r2SCAN+D3(BJ) predicts that Al2SiO5 (Cmcm) has a computed energy band gap of 6.66 eV. Measurements on Al2SiO5 (Pnma) find a band gap of 9.1 eV (single crystal, XPS valence edge plus core-level electron energy loss onset).
HSE03 gives Fe7Mn (Fm-3m) a computed energy band gap of 0.00 eV.
HISS predicts that Al2MnTe4 (I-42m) (shear strain of +2.25% between the [001] and [110] directions) has a computed energy band gap of 2.36 eV.
HSE06 gives InSc2Ag (Pmmm) a computed energy band gap of 0.00 eV.
LDA predicts that CaPbTe2 (Cmmm) has a computed energy band gap of 0.86 eV.
HSE06 gives KAcTe2 (R-3m) a computed energy band gap of 2.58 eV.
HSE12s predicts that CdTi2Cl4 (C2/m) (at 2 GPa) has a computed energy band gap of 0.00 eV.
PBE0 predicts that K2AgCuTe2 (P-6m2) has a computed energy band gap of 2.02 eV.
AM05+SOC predicts that TaCrIr10 (C2/m) has a computed energy band gap of 0.00 eV.
GW (G₀W₀@r2SCAN) predicts that alpha-PtO2 (P6_3mc) (+1% isotropic strain within the (0001) plane) has a computed energy band gap of 2.64 eV. In experiments on PtO2 (P-3m1), the band gap is 1.3 eV (film, optical).
evGW0@r2SCAN gives Sr3Li3P2Sb (P-62m) a computed energy band gap of 2.20 eV.
HSE06 predicts that AlAs (Pa-3) (on the lattice of GaAs) has a computed energy band gap of 1.03 eV. In experiments on unstrained AlAs (F-43m), the band gap is 2.16 eV (approximate).
HSE06 gives Nb5VCN5 (P3m1) a computed energy band gap of 0.00 eV.
HSE06 gives α-Mg2C3 a computed energy band gap of 2.45 eV.
evGW0@r2SCAN gives ZrAl2O5 (Cmcm) (+0.5% isotropic strain within the (001) plane) a computed energy band gap of 7.41 eV.
r2SCAN+D3(BJ) gives CaN2Cl2 (C2/m) ((001) plane strained biaxially by +2.4%, remaining dimensions unchanged) a computed energy band gap of 6.07 eV.
PBEsol+D3 gives Li2NaAs (R3m) a computed energy band gap of 0.29 eV.
LDA predicts that VHf2Ti (F-43m) has a computed energy band gap of 0.00 eV.
HSE06 gives Cu6SnWS8 (F-43m) a computed energy band gap of 1.81 eV.
HSE06 predicts that idealized high-cristobalite GaPO4 has a computed energy band gap of 6.45 eV. Experiment gives GaPO4 (P3121) a band gap of 7.1 eV.
TPSSh predicts that Zn2Ag2TeO6 (C2/m) (at 8 GPa) has a computed energy band gap of 1.39 eV.
r2SCAN gives TaHf3N4 (Pmm2) a computed energy band gap of 0.00 eV.
PBEsol predicts that Sn3Si4C3 (R3m) has a computed energy band gap of 0.00 eV.
LDA gives AlAgSTe (I2_12_12_1) a computed energy band gap of 0.88 eV.
rSCAN gives ordered Ge0.3Si0.7 (R3m) (-0.75% isotropic strain within the (0001) plane) a computed energy band gap of 0.62 eV. As measured, Ge0.3Si0.7 (alloy, amorphous) has an optical gap of 1.5 eV (film, hydrogenated (a-SiGe:H), Tauc plot).
HSE06 predicts that CuCsS (Cmcm) (+2.4% axial strain along [010] at fixed cross-section) has a computed energy band gap of 2.72 eV.
rev-vdW-DF2 gives C49 HfSi2 (+1% isotropic strain within the (010) plane) a computed energy band gap of 0.00 eV. In experiments on unstrained HfSi2 (Cmcm), the band gap is 0 eV (metallic, no gap).
HSE06 gives Pb3Mg2S5 (R-3m) a computed energy band gap of 0.74 eV.
WC predicts that ordered TaGe0.5Si1.5 (P4/nmm) (same cell size and shape as W2GeSi3) has a computed energy band gap of 0.00 eV. Measurements on unstrained TaGe0.5Si1.5 (alloy) find a band gap of 0 eV (metallic, no gap).
HSE12 predicts that TiNH (F-43m) has a computed energy band gap of 1.60 eV.
HSE12 gives Al3PtRhRu (Amm2) (-1.5% isotropic strain within the (001) plane) a computed energy band gap of 0.00 eV.
r2SCAN+rVV10 predicts that ordered ZrSe1.75S0.25 (Cm) has a computed energy band gap of 0.73 eV.